Crystal  Space group  Case  Functional  Remark  Calculated smallest direct gap [eV]  measured
GaIn5Sb6  Pm, no. 6  +1.2% axial strain in the [010] direction  HSE06  doubtful: the step to a band edge, which was taken from another method's bands, may not hold here  0.270  -
SnRbCsBr3I3  C2, no. 5  -  PBEsol  -  0.621  -
CdPbF4  R-3m, no. 166  -  PBE  -  3.723  -
ordered In0.5Al0.5P  P3m1, no. 156  -  GW (G0W0 from PBE)  -  2.162  In0.5Al0.5P (alloy, F-43m): smallest direct gap 2.69 eV (film, 5 K)
GaSc2YN4  R-3m, no. 166  fixed YSc2InN4 cell  HSE06  -  2.575  -
ordered Ba0.5Ca0.5Ga2O4  Imm2, no. 44  ε_biax = +2% in the (001) plane, all other strains zero  HSE06@PBE  -  4.817  -
Zn2CdO3  P63mc, no. 186  -  PBE0@PBE  -  2.355  -
GeSi2  Imm2, no. 44  biaxially strained by +0.8% in the (001) plane  PBEsol  -  0.917  -